DFT (r2SCAN) predicts that Mn5Pt6Al (Cmmm) has a volume of 14.7 Å³/atom.

DFT (r2SCAN) predicts that Pr2Rh3Ge (R-3m) has an interband ε2 (0.5 eV) of 34, an interband ε2 (0.75 eV) of 47, an interband ε2 (1 eV) of 34, an interband ε2 (1.25 eV) of 35, an interband ε2 (1.5 eV) of 32 and an interband ε2 (2 eV) of 24.

DFT (r2SCAN) predicts that orthorhombic CsGaHP$_3$O$_{10}$ (No. 29) has a mean Bader basin volume (Cs) of 38.4 Å³, a mean Bader basin volume (Ga) of 6.6 Å³, a mean Bader basin volume (H) of 1.2 Å³, a mean Bader basin volume (P) of 2.8 Å³ and a mean Bader basin volume (O) of 16.5 Å³.

DFT (r2SCAN) gives orthorhombic Ru-Pt-Al compound Ru$_3$PtAl$_4$ (No. 47) a mean Bader charge (Ru) of -2.09 e, a mean Bader charge (Pt) of -2.14 e and a mean Bader charge (Al) of 2.10 e.

r2SCAN+rVV10 predicts that tetragonal AgCuPSe$_4$ (No. 82) has a permittivity at 633 nm (ε1) of 6.9 and a permittivity at 633 nm (ε2) of 1.2.

DFT (r2SCAN) predicts that tetragonal ZnIrNbO$_6$ (zinc iridium niobium oxide) (No. 102) has an electron density of states mass of 8.1 m_e, an effective density of conduction states at 300 K of 5.8e+20 per cm³, a distance to the next conduction band of its spin of 0.00 eV, a hole mass of 2.9 m_e, a hole density of states mass of 4.1 m_e and an effective density of valence states at 300 K of 2.1e+20 per cm³.

Experiment gives CoB (Pnma) a volume of 7.86 Å³/atom (diffraction). DFT (r2SCAN) predicts that tetragonal CoB (cobalt monoboride) (No. 141) has a volume of 7.7 Å³/atom.

r2SCAN+U gives monoclinic Ca$_2$NiPtO$_6$ (calcium nickel platinum oxide) (No. 12) an elastic constant (C46) of -9.4 GPa.